Lattice constant a, by material and method

BaMo3Se3 (P63/m)
- expt.: 9.07 Å
- calculated, r2SCAN: 9.035 Å

rock-salt AgCl
- expt.: 5.556 Å (rock salt)
- calculated, PBE: 5.606 Å
- calculated, PBE0: 5.601 Å
- calculated, LDA: 5.355 Å

Tl2MoCl6 (Fm-3m)
- expt.: 9.84 Å (K2PtCl6 type)
- calculated, r2SCAN: 9.855 Å

Cs2NaYF6 (Fm-3m)
- expt.: 9.075 Å (powder, diffraction)
- expt.: 9.057 Å (powder X-ray diffraction)
- expt.: 9.056 Å (cubic elpasolite)
- calculated, LDA: 8.783 Å
- calculated, PBE: 9.203 Å